{"formula": "Ga2AlN3", "sg": "Cmc21", "measured": "Ga2AlN3 (alloy, P63mc): band gap = 4.09 eV (film, photoluminescence peak)", "xc": "HSE06", "calculated band-gap energy [eV]": 4.0}
{"formula": "rankinite (Ca₃Si₂O₇)", "xc": "HSE06", "calculated band-gap energy [eV]": 6.2}